Calculated properties

According to r2SCAN+rVV10, monoclinic nickel(II) tungstate has a volume of 10.5 Å³ per atom. In the lab, it shows a volume of 10.65 Å³/atom (diffraction).
At the DFT-r2SCAN level, Sr<sub>3</sub>Nb<sub>6</sub>Cl<sub>2</sub>F<sub>18</sub> (P-3m1) shows an energy of formation of -3.19 eV per atom.